Computed values

DFT (r2SCAN) run on hexagonal SrAg₅ intermetallic (P6/mmm), -3% equibiaxial strain in (112̄0) finished: V/N = 21.1 Å3/atom [experiment: unstrained SrAg5 (P6/mmm): volume 21.29 Å³/atom (diffraction)]